We ran PBEsol on KNbO3 [P4mm] and found that its calculated band gap is 1.6 eV.

We ran PBE on WS2 [Fd-3m] and found that its calculated band gap is 0.0 eV. In the lab, WS2 (phase not stated) shows a band gap of 1.35 eV (indirect, n-type).

When AlInO3 [R3c] is calculated with LDA, the calculated band gap is 2.4 eV.

When Bi2STe2 [R3m] is calculated with HSE06@PBE, the calculated band gap is 1.0 eV. Experiment gives Bi2STe2 (R-3m) a band gap of 0.22 eV (polycrystal, from the Seebeck coefficient against temperature).